DFT results

According to r2SCAN, BiSc2Sb in P3m1 (P3m1-type order, 25% pairs of dissimilar atoms) has an electronic density of states near the Fermi level (within about 0.4 eV) of 0.217 states/eV per atom.

According to r2SCAN, PtNi2IrSc2 in P1 has a crystal density of 10.87 g/cm^3, an average nearest-neighbor distance of 2.572 Å, a length of lattice vector a of 4.928 Å, a length of lattice vector b of 5.041 Å and a lattice parameter c of 8.636 Å.

According to rVV10, C12H12S4 in P21/c (at 6 GPa) (remark: doubtful: the cell isn't fully relaxed) has a harmonic mean of the directional hole effective masses of 0.619 mₑ.

At the PBEsol+D3(BJ) level, CdNa2Cl4 in C2/m shows an average electron effective mass of 0.38 mₑ.

According to Hartree-Fock, Ag3Na3As2 in R-3m (constrained to the Na3Ag3Sb2 lattice) has a 50th-percentile optical transition energy of 8.199 eV.

At the r2SCAN level, 4H-Ge (shear strain of +4.5% between the [0001] and [11-20] directions) shows an average nearest-neighbor distance of 2.441 Å, a minimum distance from Ge to its nearest neighbors of 2.441 Å and a longest Ge–X distance (X = first-shell neighbor) of 2.474 Å.

According to PBEsol, In2ZrHf3C2 in P-6m2 has a computed energy gap of 0.0 eV.

According to mTASK, C6H4N2O in P2_1/c (2 GPa) has a computed minimum direct band gap of 3.209 eV.

At the EAM (force field) level, Ni4PdCo in Pm shows a frequency of the lowest Γ-point optical mode (negative values denote imaginary frequencies) of 93.04 cm⁻¹.

At the LDA level, NiAs-type MgTe (+3% isotropic strain within the (0001) plane) shows an average electron effective mass of 0.26 mₑ.

According to PBEsol, RuCr8 in I4/mmm has an electronic density of states near the Fermi level (within about 0.2 eV) of 0.994 states/eV per atom.

According to rVV10, GaAl2Cu3Se6 in C2 (remark: without LO-TO splitting) has a highest phonon wavenumber at q = 0 (without LO–TO splitting) of 341 cm⁻¹.

According to PBEsol, Ag2Ge3 in P6_3/mmc has a crystal density of 7.379 g/cm^3, an average nearest-neighbor distance of 2.681 Å, a length of lattice vector a of 4.139 Å, a lattice parameter c of 13.15 Å and a ⟨d⟩ from the Ag site to its 8 NNs of 2.705 Å.

At the HSE06 level, Cu2MnB4 in Immm shows an electronic density of states near the Fermi level (within about 0.2 eV) of 0.153 states/eV per atom, a degree of spin polarisation around E_F of 24.19 % and a maximum spin magnetic moment on a single atom of 3.130 Bohr magnetons.

According to EAM (force field), Co9WTa2 in R3m (+1% isotropic strain within the (10-10) plane) has a volume per atom of 12 Å3/atom.

At the r2SCAN level, Zr4C3P in R-3m shows a volume per atom of 14 Å3/atom.

Measurements on WSe2 (monolayer, P63/mmc) find a hole mass of 0.45 m_e (monolayer, temperature dependence of Shubnikov-de Haas oscillation amplitude). At the rev-vdW-DF2 level, 2H-WSe2 in P6_3/mmc shows a harmonic mean of the directional hole effective masses of 0.897 mₑ and a 50th-percentile optical transition energy of 4.003 eV.

At the PBEsol+SOC level, FeScC2 in Amm2 shows a magnetic moment per atom of 0.2 μB/atom.

According to PBEsol, GeSi7 in Cm (+1.6% biaxial strain in the (010) plane) has a volume per atom of 21 Å3/atom.

At the PET-MAD-S 1.6 (machine-learned potential) level, AlGaPSb in P3m1 (remark: without LO-TO splitting) shows a highest phonon wavenumber at q = 0 (without LO–TO splitting) of 414 cm⁻¹.

At the PET-OMAD-S (machine-learned potential) level, Pb2SSe in P4/mmm shows a volume per atom of 27 Å3/atom.

At the MACE-MPA-0 (machine-learned potential) level, Ni3Pt2CoSi6 in P4mm shows a C44 of 86.82 GPa and a Hill-averaged Poisson ratio of 0.335.

At the r2SCAN+D3(BJ) level, GaIn2Te2S in P4mm (4 GPa) shows a volume per atom of 26 Å3/atom.

According to BEEF-vdW, Pd4TiGe3 in I4/mmm has a formation enthalpy of -0.4 eV/atom.

At the TASK level, NaAgC2N2 in R-3m shows an average electron effective mass of 0.67 mₑ.

According to PET-OMat-S (machine-learned potential), MoTi3B4 in R-3m has a C44 of 136.7 GPa, a Hill-averaged Poisson ratio of 0.298, a longitudinal sound speed in the polycrystalline material of 7.752 km s⁻¹, a speed of sound (shear waves, polycrystal) of 4.155 km s⁻¹ and a Debye temperature from elastic constants of 613.9 K.

According to HSE06, Cu2PtSc2 in I4/mmm has an electronic density of states near the Fermi level (within about 0.2 eV) of 0.346 states/eV per atom.

According to TPSS, MgIrCuZn in Pmmm has an electronic density of states near the Fermi level (within about 0.2 eV) of 0.280 states/eV per atom and a Fermi velocity averaged over the Fermi surface of 6.914 10⁵ m/s.

At the LDA level, ordered Na0.25Li0.75O in P-1 (P-1-type order, 44% pairs of dissimilar atoms) (remark: doubtful: it includes the strain energy of another functional's geometry) shows an energy relative to the ordered Cm structure of -22.06 meV/atom.

According to PBEsol, PtAgNi2Al4 in Amm2 has an electronic density of states near the Fermi level (within about 0.2 eV) of 0.317 states/eV per atom.

At the PBEsol+SOC level, TbPdAl5 in P4/mmm shows a magnetic moment per atom of 0.8 μB/atom.

According to WC, TiHgCu2S4 in I-42m (under uniaxial strain of +0.75% in the [100] direction) has an average electron effective mass of 0.67 mₑ.